Computed values

| Formula | Symmetry | Case | Method | Remark | Mean atomic volume [Å³/atom] | expt. |
|---|---|---|---|---|---|---|
| half-Heusler UPtSn | - | - | HSE03 | - | 24.6 | volume = 24.14 Å³/atom (diffraction) |
| CaMgTi4O8 | Amm2 | - | DFT (PBEsol) | - | 10.1 | - |
| Co4PtPdNi2 | Cmmm | 10 GPa | EAM (force field) | - | 11.4 | - |
| Li2Ba7Cd2P12O40 | P-1 | - | vdW-DF-cx | - | 13.6 | - |
| RbLiAg2Te2 | P-3m1 | - | DFT (r2SCAN) | - | 28.1 | - |
| FePSe | P21/c | under uniaxial strain of -0.75% in the [001] direction | SevenNet-0 (machine-learned potential) | - | 14.4 | - |
| chalcopyrite CuBSe2 | I-42d | at 12 GPa | hybrid DFT (HSE06) | - | 15.3 | - |
| PbSb2O6 (lead metaantimonate) | P-31m | - | DFT (r2SCAN) | - | 14.6 | volume = 14.54 Å³/atom (diffraction) |
| CrCo2PdN | P4/mmm | - | PET-OMat-S (machine-learned potential) | - | 11.1 | - |
| C20H12I2N4O4 | Cc | - | r2SCAN+D3(BJ) | - | 11.5 | - |
| rosiaite-type nickel(II) antimonate | P-31m | 1.5 GPa | PET-OMat-S (machine-learned potential) | - | 11.8 | - |
| HfZr2PtAu2Al3 | Amm2 | - | DFT (PBEsol) | - | 17.9 | - |
| stannite Cu2HgGeS4 | I-42m | (110) in-plane biaxial strain of -2% | hybrid DFT (HSE06) | - | 19.7 | unstrained Cu2HgGeS4 (I-42m): volume = 19.84 Å³/atom (diffraction) |
| dimorphite (As4S3) | Pnma | at 2 GPa | CHGNet 0.3.0+D3(BJ) (machine-learned potential) | doubtful: it relaxed to a cell whose proportions differ from the given one's by over 8% | 20.0 | As4S3 (Pnma) at ambient pressure: volume = 26.28 Å³/atom (diffraction) |
| GaAl7P2As6 | Pm | - | PET-OMAD-S (machine-learned potential) | - | 22.2 | - |
| Ag3Pd3InSb | Imm2 | +1.2% biaxial strain in the (010) plane | DFT (r2SCAN) | - | 17.8 | - |
| ordered Y2S0.5Se2.5 | C2/m | - | DFT (PBEsol) | - | 27.1 | - |
| 4H-zinc monosulfide | - | (11-20) in-plane biaxial strain of -0.5% | Stillinger-Weber (force field) | - | 19.7 | unstrained ZnS (4-layer polytype, P63mc): volume = 19.81 Å³/atom (diffraction) |
| Rb3NbCO8 | Cm | - | DFT (r2SCAN) | - | 17.4 | - |
| Ba4TeSI2 | P2/m | - | DFT (PBEsol) | - | 38.7 | - |
| L12 TiCo3 | - | (110) in-plane biaxial strain of +1.5% | DFT (PBEsol) | - | 11.5 | unstrained TiCo3 (Pm-3m): volume = 11.38 Å³/atom (diffraction) |
| Ge2Si2C | Imm2 | 12 GPa | DFT (PBEsol) | - | 15.4 | - |
| Ba3SSe2 | Immm | - | DFT (r2SCAN) | - | 35.5 | - |
| La4FeCuCo2Ge8 | Cm | -4.5% biaxial strain in the (001) plane | hybrid DFT (HSE06) | - | 18.3 | - |
| ZrSnO4 | P-421m | - | rigid-ion Morse (force field) | - | 12.4 | - |
| TaTiMn4B2 | Amm2 | under uniaxial strain of +0.8% in the [100] direction | DFT (r2SCAN) | doubtful | 11.6 | - |
| IrRh4 | I4/m | - | DFT (r2SCAN) | - | 13.8 | - |
| PbGe3SSe3 | Cm | - | r2SCAN+rVV10 | - | 24.0 | - |
| CrS | P63/mmc | - | vdW-DF-cx | not the ground state | 13.9 | volume = 14.81 Å³/atom (diffraction) |
| chalcopyrite magnesium germanium diphosphide | - | - | PBEsol+D3 | - | 21.5 | - |
| ZrTe5 (zirconium pentatelluride) | Cmcm | - | r2SCAN+rVV10 | - | 33.9 | - |
| TiTaNiSi5 | P4/mmm | - | hybrid DFT (HSE06) | - | 13.5 | - |